Calculated properties

We ran r2SCAN on Si4TiV [F222] and found that its density is 4.43 g/cc, its signed distance to the hull of all other phases (positive above) is 29 meV atom⁻¹, its atomization energy per atom is 5.15 eV per atom and its density of states at the Fermi energy is 0.31 per eV per atom.
When Mg3Ti5C2O4 [R-3m] is calculated with r2SCAN, the E_form is -1.99 eV per atom.
When C2N7Na5 [I4/mmm] is calculated with the Bethe-Salpeter equation (on r2SCAN's bands), the BSE binding energy of the lowest singlet exciton is 1.661 eV, the splitting between the lowest singlet exciton and the first bright exciton is 1015 meV, the total oscillator strength of the lowest bright exciton is 1.68 per nm³, the oscillator strength f of the lowest-energy bright exciton, maximized over light polarization is 2.5 per nm³ and the singlet–triplet exchange splitting of the lowest exciton is 1111.7 meV.
We ran r2SCAN+rVV10 on MnPSe3 [R-3] and found that its splitting between the top two valence bands at the VBM is 0.44 eV, its smallest vertical gap to the next band up among states near the conduction band edge is 0.36 eV and its minimum energy spacing between the highest and second-highest valence bands near the band edge is 0.00 eV.
We ran r2SCAN on PtSiY [Pnma] and found that its density is 9.27 g/cc, its signed distance to the hull of all other phases (positive above) is 8 meV atom⁻¹, its atomization energy per atom is 6.11 eV per atom and its density of states at the Fermi energy is 0.41 per eV per atom.
When B3NaO5 [Pnma] is calculated with r2SCAN+rVV10, the E_form is -2.51 eV per atom. Measurements on Na2B6O10 (phase not stated) find a formation enthalpy of -1101.4 kcal/mol (298 K).
When LiBi(CO3)2 [Pmn21] is calculated with r2SCAN, the net magnetic moment μ is 0.00 Bohr magnetons per atom.
When BiMg2RbTe [I4mm] (temperature: 300) is calculated with r2SCAN+rVV10, the mean free path above which phonons carry half of the heat at 300 K (Boltzmann transport, r²SCAN) is 16.6 nm.
We ran linear response in PBEsol on Cu2TeSe [P4mm] and found that its λ_e-ph is 0.47.
When Tl4BaS3 [R-3m] is calculated with r2SCAN+rVV10, the density is 7.16 g/cc and the atomization energy per atom is 3.52 eV per atom.
We ran HSE06 on AtBaH [P-6m2] and found that its calculated band gap is 3.68 eV.
We ran r2SCAN on GaIr3SiY [Pmma] and found that its volume per atom is 16.6 Å^3/atom.
We ran r2SCAN+rVV10, from the Fermi surface on BiLu5Pd2 [I4/mcm] and found that its mean plasma energy ħω_p is 2.15 eV.
We ran r2SCAN on Pt2ZrAl [P63/mmc] and found that its density is 12.30 g/cc, its atomization energy per atom is 6.40 eV per atom and its density of states at the Fermi energy is 0.57 per eV per atom.
We ran r2SCAN on RhTe2 [C2/m] and found that its volume per atom is 24.1 Å^3/atom. Experimentally, RhTe2 (Pa-3) has a volume of 22.27 Å³/atom (diffraction).
We ran r2SCAN on B4CrTh [Pbam] and found that its solar-weighted absorptance of a planar surface is 53 %, its quasi-static Q_LSPR (−ε_1/ε_2) at 633 nm is 0.00, its R at 633 nm is 44 %, its reflectance contrast between polarisations at 633 nm is 4 points and its median-to-maximum ratio of the plasma frequencies along the three principal axes is 0.75.